With DFT (PBE), we obtain for IrO3V (R3c, rhombohedral) (remark: not the ground state) a net spin moment of 0.0 μ_B/atom. Calculations on Zn3As2 (Pn-3m) (at 3 GPa) with DFT (PBE) (remark: doubtful) yield an electronic DOS in a window of about ±0.2 eV centered on the Fermi energy of 0.154 states/eV per atom. Calculations on As3NaZn4 (P4/mmm, tetragonal) with DFT (PBEsol) yield an atomic volume of 20 Å³/atom. Experiment gives As3NaZn4 (R-3m) a volume of 20.61 Å³/atom (200 K, diffraction). With PBE+U, we obtain for Fe3O4Tl (I4/m, tetragonal) a net spin moment of 0.0 μ_B/atom. Calculations on ordered WSe1.75S0.25 (Cm, monoclinic) (-3% biaxial strain in the (001) plane) with PBE+D3(BJ) yield a harmonic mean of the directional hole effective masses of 0.737 m₀, a ΔE vs. the undeformed cell of 18.33 meV/atom and an average in-plane stress (tensile positive) of -5.375 GPa. Calculations on Ti (Fm-3m) with DFT (PBEsol) yield an electronic DOS in a window of about ±0.2 eV centered on the Fermi energy of 1.647 states/eV per atom, an average band velocity magnitude at EF of 3.559 10⁵ m/s, a GH of 37.12 GPa, a VRH-averaged elastic modulus E of 100.5 GPa, a total energy relative to the hexagonal close-packed (A3) phase of 57.68 meV/atom and a Poisson's ratio (Voigt–Reuss–Hill average) of 0.354. When Ti (P63/mmc) is measured, the shear modulus is 45 GPa and the Poisson's ratio is 0.34 (>99% pure). When Ti (alpha, P63/mmc) is measured, the Young's modulus is 105 GPa (polycrystal). With HSE06@PBE, we obtain for Ge3N4 (germanium nitride) (P31c, trigonal) (+3.6% uniaxial strain along [0001], other dimensions held) a theoretical energy band gap of 3.4 eV. Calculations on ordered Hf0.75Zr0.25O2 (Pmm2, orthorhombic) with SevenNet-0 (machine-learned potential) yield a formation energy from the elements of -3.5 eV/atom. With DFT-LDA, we obtain for ordered Ta0.5Nb0.5Al3 (C2/m, monoclinic) (at 2 GPa) an atomic volume of 15 Å³/atom. Calculations on ordered WS1.5Se0.5 (P3m1, trigonal) (+1.2% biaxial strain in the (0001) plane) with GFN1-xTB (tight binding) yield a theoretical smallest direct gap of 1.519 eV. With DFT (PBEsol), we obtain for AlGaInN4Sc (Imma, orthorhombic) (-1.6% biaxial strain in the (010) plane) a CBM effective mass of 0.27 m₀. Calculations on Pb2GaNbO6 (P4/mmm) with revPBE yield a theoretical smallest direct gap of 1.229 eV. With DFT-LDA, we obtain for half-Heusler LiMgP (+1% uniaxial strain along [110]) a ΔE vs. the undeformed cell of 0.555 meV/atom and a uniaxial stress (tension positive) of 1.073 GPa. Calculations on K4Mn2O5Rb2 (P4_2/mnm, tetragonal) with r2SCAN meta-GGA yield a highest spin magnetic moment among all atomic sites of 4.220 μB. With HSE06@PBE, we obtain for a freestanding sheet of ordered InSe0.75S0.25 a theoretical energy band gap of 2.3 eV. With PBE+U, we obtain for GeNi4O8Sn (F-43m, cubic) a theoretical lowest unoccupied minus highest occupied band energy on the Brillouin-zone sampling grid (can exceed the band gap, 0 if smaller than 0.1 eV) of 1.61 eV.